First-principles data

- TiBeP (P63/mmc), (11-20) surface: r²SCAN work function 4.50 eV
- hexagonal vanadium mononitride (P6₃/mmc): r²SCAN formation energy -1.25 eV per atom; vs measured: VN (fcc, Fm-3m): formation enthalpy -217.1 kJ/mol, or -1.125 eV/atom
- ScHfVSiO8 (I-4m2): r²SCAN density 5.33 g/cm³, energy above competing phases 30 meV/atom, cohesive energy 6.80 eV/atom
- tetragonal Pd₂AuTl (111) surface (P4/mmm): r²SCAN surface energy 0.97 J/m²
- triclinic La₃Ga₃Mo₂O₁₂ (P1): r²SCAN magnetic moment 0.00 μB per atom
- triclinic BaPb₃Co₅Mn₃F₂₄ (P1): HSE theoretical band gap 4.66 eV
- orthorhombic B₃S₄Cl (Cmc2₁): r²SCAN volume 25.2 Å³ per atom
- monoclinic La₂AlIrO₆ (012) surface (P2₁/c): GGA-PBEsol (remark: may be polar) surface energy 1.68 J/m²
- trigonal Mn₅MoO₁₃ (P-3): r2SCAN+U+rVV10 shear modulus 33 GPa, Young's modulus 81 GPa
- monoclinic Ir₂₄Zn₂₄B (Pm): r²SCAN density 15.23 g/cm³, energy above competing phases 36 meV/atom, cohesive energy 4.53 eV/atom, states at Fermi level 0.30 per eV per atom
- hexagonal Ti₃O (10-12) surface (P6₂22): r²SCAN work function 3.36 eV
- monoclinic PaCN (C2/m): r²SCAN volume 13.8 Å³ per atom
- monoclinic KLa₂AgTe₄ (P2/m): DD-r2SCANH with spin-orbit coupling theoretical band gap 1.97 eV
- rhombohedral CaLaAlTiO₆ (R3): r²SCAN formation energy -3.52 eV per atom
- triclinic GdIn₁₀GaGe₆Te₃₆ (P1): r2SCAN+rVV10 shear modulus 7 GPa, Young's modulus 19 GPa
- tetragonal BaCuSeF (102) surface (P4/nmm): r²SCAN ionization energy 3.17 eV; vs measured: BaCuSeF (P4/nmm): ionisation energy 5.17 eV (film, XPS/UPS)
- rhombohedral Ti₄Os₅Ge (R-3m): r²SCAN volume 14.4 Å³ per atom
- Pd4V3Mo4N5 (P-6m2): r²SCAN volume 11.4 Å³ per atom
- ReBeCN (P63mc): r²SCAN volume 9.0 Å³ per atom
- hexagonal Ti₂TaO₂N (11-20) surface (P-6m2): r²SCAN surface energy 2.07 J/m²
- CdS2 (P21/c): HSE theoretical least direct gap 2.36 eV, theoretical band gap with spin-orbit coupling 2.12 eV
- trigonal BaLa₈ (P-3): r2SCAN+rVV10 density 5.77 g/cm³, cohesive energy 4.01 eV/atom, states at Fermi level 0.97 per eV per atom
- cubic Cd₂Pt₂O₇ (Fd-3m): r²SCAN shear modulus 86 GPa, Young's modulus 223 GPa
- BaYbS2 (R-3m): HSE theoretical band gap 0.74 eV
- orthorhombic Si₅B₁₁C₅P₁₁ (Pmm2): r2SCAN+rVV10 shear modulus 182 GPa, Young's modulus 412 GPa
- cubic Nb₄Pt₄In₃Ga (111) surface (P-43m): GGA-PBEsol (remark: may be polar) surface energy 1.82 J/m²
- orthorhombic disodium disilicate (Aem2): r²SCAN shear modulus 28 GPa, Young's modulus 72 GPa; vs measured: Na2Si2O5 (amorphous): shear modulus 22.9 GPa, Young's modulus 60.3 GPa
- monoclinic tungstic oxide (P2/c): r2SCAN+U magnetic moment 0.00 μB per atom
- hexagonal Er₆RuPd₂ (P-62m): r²SCAN volume 23.7 Å³ per atom
- monoclinic PdAuBi₃ (Pm): r2SCAN+rVV10 density 12.15 g/cm³, energy above competing phases 44 meV/atom, cohesive energy 3.28 eV/atom, states at Fermi level 0.42 per eV per atom
- Cs2CaGeTe2Se2 (Fmm2), (010) surface: HSE06, as a correction to r2SCAN+rVV10 ionisation energy by HSE06 3.90 eV, electron affinity by HSE06 at the most stable face 1.94 eV
- trigonal Cu₇Te₆ (P-3m1): r2SCAN+rVV10 formation energy -0.01 eV per atom